Simulation summary

Formula	Space group	experiment	Method	Incompressibility [GPa]
HfSnAs₂	P6̄m2, No. 187	-	r2SCAN	62
BiSnF₇	P2₁/c, No. 14	-	r2SCAN	43
zinc-blende CuCl	F-43m	bulk modulus = 39.33 GPa (zincblende, single crystal, adiabatic, ultrasonic pulse)	r2SCAN	57
Co₃AuSi₆	R3̄m, No. 166	-	r2SCAN	167
ScPdAl3	Pnma	-	r2SCAN	104
Ni6InAs	P4/mmm	-	r2SCAN	191
Cr2GaC	R-3m	Cr2GaC (P63/mmc): bulk modulus = 188 GPa (powder, synchrotron XRD in a diamond anvil cell to 50 GPa)	r2SCAN	143
FeGaAl	Pmmm, No. 47	-	r2SCAN	111
YSnSi	Cmcm, No. 63	-	r2SCAN	73
ZrTiCu2Si4	P4mm	-	r2SCAN	139
cobalt metaphosphate	C2/c, No. 15	-	r2SCAN+U	88
SrLaAsSe	R3m, No. 160	-	r2SCAN+rVV10	56
LaNiSi₃	I4mm, No. 107	-	r2SCAN	115
Pb₂V₅O₁₂	P2/c, No. 13	-	r2SCAN+U	61
Rh₃PdSi₂	Pmc2₁, No. 26	-	r2SCAN	219
CaIn₅O₈	F4̄3m, No. 216	-	r2SCAN	139
YSc2PtGa3Ge2	Amm2	-	r2SCAN	99
LuAsSe	Pnma, No. 62	-	r2SCAN	83
Cu₂SiSe₂S	Cmc2₁, No. 36	-	r2SCAN	77
AgAlMo2O8	C2/c	-	r2SCAN	48
ScMgPtZn	F-43m	-	r2SCAN	106
FePd₃Cu	Cmcm, No. 63	-	r2SCAN	178
Ca2Ge2Bi	P4/mbm	-	r2SCAN+rVV10	53
C7H10N2O5	P21	-	r2SCAN+rVV10	24
Hf₃VIr₁₂	P4/mmm, No. 123	-	r2SCAN	311
MgScHfS4	Imma	-	r2SCAN	82
Hf₂Mn₃Ga	R3̄m, No. 166	-	r2SCAN	100
CoNbTe2	P21/c	-	r2SCAN+rVV10	42
cadmium chromate	Cmcm, No. 63	-	r2SCAN	59
Sr₃BiSe₄	I4/mmm, No. 139	-	r2SCAN+rVV10	50
LaIrO₅	P1̄, No. 2	-	r2SCAN	68
ZrNb₄Ir₅	P4/mmm, No. 123	-	r2SCAN	259